When BiTe (bismuth monotelluride) [Fm-3m, no. 225] ((110)-plane biaxial strain: +1.5%) is calculated with DFT-PBE, the density of states within about 0.2 eV of the Fermi level is 0.842 states/eV per atom, the energy relative to the unstrained cell is 1.538 meV/atom and the mean in-plane stress, positive in tension is 0.604 GPa.

When the tungsten titanium silicide WTi<sub>3</sub>Si<sub>4</sub> [Pmm2, no. 25] (under uniaxial strain of -4.5% in the [001] direction) is calculated with TPSS, the density of states within about 0.2 eV of the Fermi level is 0.542 states/eV per atom.

We ran DFT (r2SCAN) on the titanium tin tantalum sulfide TiSnTaS<sub>6</sub> [P3m1, no. 156] ((0001) biaxial strain, ε<sub>∥</sub> = +2%, ε<sub>⊥</sub> = 0) and found that its density of states within about 0.2 eV of the Fermi level is 0.307 states/eV per atom.

We ran DFT-PBEsol on ReO<sub>3</sub> (rhenium(VI) oxide) [P6<sub>3</sub>22, no. 182] ((0001)-plane biaxial strain: +1.5%) and found that its density of states within about 0.2 eV of the Fermi level is 0.214 states/eV per atom, its energy relative to the unstrained cell is 4.779 meV/atom and its mean in-plane stress, positive in tension is 4.505 GPa.

When the zirconium tantalum silicide ZrTa<sub>2</sub>Si<sub>3</sub> [P-3m1, no. 164] is calculated with DFT-PBEsol, the density of states within about 0.2 eV of the Fermi level is 0.556 states/eV per atom.

We ran DFT (r2SCAN) on TiWN2 [P-6m2] and found that its density of states within about 0.2 eV of the Fermi level is 0.174 states/eV per atom and its mean Fermi velocity is 2.608 10⁵ m/s.

When TaSnS<sub>2</sub>Se<sub>2</sub> [P-6m2, no. 187] is calculated with optB88-vdW, the density of states within about 0.2 eV of the Fermi level is 0.451 states/eV per atom.

When delafossite PdCrO<sub>2</sub> is calculated with DFT-PBE (remark: not the ground state; doubtful), the density of states within about 0.2 eV of the Fermi level is 0.327 states/eV per atom and the spin polarisation near the Fermi level is 20.54 %.

When SrRuO<sub>3</sub> (monostrontium ruthenate) [Pm-3m, no. 221] (fixed SrHfO<sub>3</sub> cell) is calculated with DFT (LDA), the density of states within about 0.2 eV of the Fermi level is 0.687 states/eV per atom, the spin polarisation near the Fermi level is 12.78 % and the largest spin moment on one atom is 1.095 μB. In the lab, unstrained SrRuO3 (Pnma) shows an ordered moment of 1.4 μB (for Ru, neutron powder diffraction).

We ran PBE+D3(BJ) on rock-salt tin monoarsenide (at 4 GPa) and found that its density of states within about 0.2 eV of the Fermi level is 0.297 states/eV per atom and its mean Fermi velocity is 15.52 10⁵ m/s.

When In3Ga [Cmmm] (at 3 GPa) is calculated with DFT-PBEsol, the density of states within about 0.2 eV of the Fermi level is 0.419 states/eV per atom.

When hcp copper is calculated with DFT-PBE (remark: doubtful), the density of states within about 0.2 eV of the Fermi level is 0.326 states/eV per atom.

We ran DFT-PBEsol on the tantalum titanium carbide TaTiC<sub>2</sub> [P4/mmm, no. 123] (at 15 GPa) and found that its density of states within about 0.2 eV of the Fermi level is 0.281 states/eV per atom and its mean Fermi velocity is 7.196 10⁵ m/s.

When the Co-Ag-Cu compound CoAgCu<sub>6</sub> [P4/mmm, no. 123] ((001)-plane biaxial strain: -3%) is calculated with DFT-PBEsol, the density of states within about 0.2 eV of the Fermi level is 0.631 states/eV per atom, the spin polarisation near the Fermi level is -62.49 % and the largest spin moment on one atom is 1.327 μB.

We ran DFT (LDA) on PdTe<sub>2</sub> (palladium ditelluride) [P-3m1, no. 164] ((0001)-plane biaxial strain: +1%) and found that its density of states within about 0.2 eV of the Fermi level is 0.504 states/eV per atom.

When the zirconium niobium aluminum carbide ZrNb<sub>3</sub>Al<sub>2</sub>C<sub>2</sub> [P3m1, no. 156] is calculated with DFT (r2SCAN), the density of states within about 0.2 eV of the Fermi level is 0.372 states/eV per atom.

When PtPdGeSi [Pm, no. 6] is calculated with vdW-DF-cx, the density of states within about 0.2 eV of the Fermi level is 0.244 states/eV per atom.

When MoPtS<sub>3</sub>Se [Pm, no. 6] is calculated with DFT (LDA), the density of states within about 0.2 eV of the Fermi level is 0.562 states/eV per atom.

We ran DFT-PBE on Ti3VSi4 [Pm] (at 20 GPa) and found that its density of states within about 0.2 eV of the Fermi level is 0.487 states/eV per atom.

We ran PW91 on hexagonal FeNiGe (remark: not the ground state) and found that its density of states within about 0.2 eV of the Fermi level is 1.041 states/eV per atom, its spin polarisation near the Fermi level is -52.86 % and its largest spin moment on one atom is 2.103 μB.

When GaS (gallium monosulfide) [F-43m, no. 216] is calculated with DFT (LDA), the density of states within about 0.2 eV of the Fermi level is 0.856 states/eV per atom, the mean Fermi velocity is 3.822 10⁵ m/s and the energy relative to the R-3m structure is 462.2 meV/atom.

We ran DFT-PBEsol on the silver molybdenum oxide AgMoO<sub>3</sub> [Pm-3m, no. 221] and found that its density of states within about 0.2 eV of the Fermi level is 0.231 states/eV per atom, its shear modulus (Hill average) is 72.19 GPa, its Young's modulus (Hill average) is 196.5 GPa, its elastic constant C11 is 443.0 GPa, its elastic constant C12 is 132.7 GPa and its elastic constant C44 is 40.79 GPa.

When Y<sub>2</sub>Mn<sub>2</sub>O<sub>3</sub>S<sub>3</sub> [P-4m2, no. 115] is calculated with PW91, the density of states within about 0.2 eV of the Fermi level is 0.357 states/eV per atom, the spin polarisation near the Fermi level is 15.23 % and the largest spin moment on one atom is 3.440 μB.

When TaSiC2 [R3m] (on the lattice of TiSiC2) is calculated with DFT-PBEsol, the density of states within about 0.2 eV of the Fermi level is 0.358 states/eV per atom, the mean Fermi velocity is 3.994 10⁵ m/s, the shear modulus (Hill average) is 92.03 GPa, the Young's modulus (Hill average) is 246.2 GPa, the elastic constant C11 is 435.7 GPa and the elastic constant C12 is 160.1 GPa.